Simulation summary

r²SCAN predicts that a neutral Si vacancy (next to 2 Co, 4 Ni and 2 Si) in CoNiSi2 (Pmc21) (32-atom cell) has a mean density of states in a window of roughly ±0.4 eV centred on E_F of 0.419 states/eV per atom. r²SCAN predicts that the WMn(0 1 0) surface (Cmm2, orthorhombic) (8.5 Å film) has a calculated VBM–CBM gap of 0.00 eV. HSE predicts that the YAl₂N₃(1 1 0) surface (Cmc2₁, orthorhombic) (15.0 Å film) has an IP of 4.46 eV. r2SCAN+D3(BJ) predicts that zinc-blende ZnS (F4̄3m, cubic) has a longitudinal acoustic velocity (polycrystalline average) of 5.588 km s⁻¹, a S-wave velocity of the polycrystalline material of 2.948 km s⁻¹ and a Debye temperature from elastic wave velocities of 366.8 K. Experiment gives it a longitudinal speed of sound of 5.31 km/s (sphalerite, mean value for mineral), a transverse speed of sound of 2.56 km/s (sphalerite) and a Debye temperature of 346 K (from elastic constants, from measured elastic constants). PET-OMat-S (machine-learned potential) predicts that a neutral Zn monovacancy (VZn) (site 5 of 6) in Zn₃S₂Se (Cm, monoclinic) (36-atom cell, from the pure elements) has a ΔE_f of 3.42 eV. GGA-PBE gives a neutral O monovacancy (VO) (next to 3 Cd and 1 Zn) in CdZn₂O₃ (P6₃mc, hexagonal) (48-atom cell, from the pure elements) (remark: doubtful: it includes the strain energy of another functional's geometry) a ΔE_f of 1.58 eV. GGA-PBE predicts that the ZrTaC₂(1 1 0) surface (P4/mmm, tetragonal) (4.6 Å film) has an avg. NN distance r_NN of 2.206 angstrom, a film thickness (nucleus to nucleus) of 2.309 angstrom and a minimum interatomic distance of 2.128 angstrom. GGA-PBEsol predicts that Cs4SnTe3S (R3m) has a heat of formation of -0.85 eV atom⁻¹.